Simulation summary

Task: estimate the PET-OMat-S (machine-learned potential) result for YGaAl2N4 [P3m1] (remark: doubtful: the cell is unstable against strain in DFT).
Answer: K0 147 GPa

Task: estimate the r2SCAN result for pyrite-type iridium oxide.
Answer: K0 327 GPa

Q: What does MACE-MPA-0+D3(BJ) (machine-learned potential) give for In2Ga2SSe3 [P3m1]?
A: The K0 is 29 GPa.

Q: What does PBE give for InO3Sc [R32]?
A: The K0 is 159 GPa.

Task: estimate the PET-OMat-S (machine-learned potential) result for Co6FeMn [P4/mmm].
Answer: K0 92 GPa

Task: estimate the SevenNet-0 (machine-learned potential) result for CGe3Pb2Si2 [Pm].
Answer: K0 49 GPa

Task: estimate the PET-MAD-S 1.6 (machine-learned potential) result for AlGa3N6Sc2 [P3m1].
Answer: K0 238 GPa

In experiments on GaN (P63mc), the bulk modulus is 193 GPa (hexagonal, Voigt average of measured single-crystal stiffnesses).
Q: What does LDA give for wurtzite gallium nitride [P6_3mc]?
A: The K0 is 199 GPa.

Task: estimate the MACE-MPA-0 (machine-learned potential) result for BaCaNb2O6 [Fm-3m] (using the BaSrNb2O6 cell parameters).
Answer: K0 156 GPa

Q: What does PET-OMat-S (machine-learned potential) give for Cr3Mo3Pb2 [R32]?
A: The K0 is 117 GPa.

Q: What does SevenNet-0 (machine-learned potential) give for AgErSn [F-43m]?
A: The K0 is 73 GPa.

Task: estimate the PET-MAD-S 1.6 (machine-learned potential) result for ordered Sc0.5Ga0.5N [P3m1] (using the ScAlN2 cell parameters).
Answer: K0 183 GPa

Q: What does SevenNet-0 (machine-learned potential) give for CaAuAs [P63/mmc]?
A: The K0 is 57 GPa.

Q: What does PET-MAD-S 1.6 (machine-learned potential) give for AlN2Zr [R-3m]?
A: The K0 is 239 GPa.

Task: estimate the PBE result for ordered HgSe0.5Te0.5 [P-4m2].
Answer: K0 38 GPa

Task: estimate the PET-OMat-S (machine-learned potential) result for AlLa2O6Ru [P4/mmm].
Answer: K0 186 GPa

Task: estimate the PET-OMat-S (machine-learned potential) result for Fe2Pt3Co3 [P4mm].
Answer: K0 149 GPa

Task: estimate the PBEsol result for ordered Si0.5Ge0.5 [F-43m] (using the SiSn cell parameters).
Answer: K0 19 GPa

Task: estimate the PET-OMAD-S (machine-learned potential) result for N8Nb7Zr [Cmmm].
Answer: K0 296 GPa

Task: estimate the SevenNet-0 (machine-learned potential) result for Mg3O8Si2Zn [R-3m].
Answer: K0 173 GPa

Q: What does LDA give for AlBiGaP [Pmm2]?
A: The K0 is 61 GPa.

Experimentally, KH (Fm-3m) has a bulk modulus of 15.6 GPa (powder, high-pressure X-ray diffraction).
Task: estimate the PET-OMAD-S (machine-learned potential) result for potassium hydride (KH) [Fm-3m].
Answer: K0 14 GPa

Q: What does MACE-MPA-0 (machine-learned potential) give for HfZr3N4 [Pm-3m]?
A: The K0 is 258 GPa.

As measured, GaP (F-43m) has a bulk modulus of 87.5 GPa (zinc blende, single crystal, single-crystal XRD in diamond anvil cell).
Task: estimate the PBE result for cubic gallium phosphide.
Answer: K0 79 GPa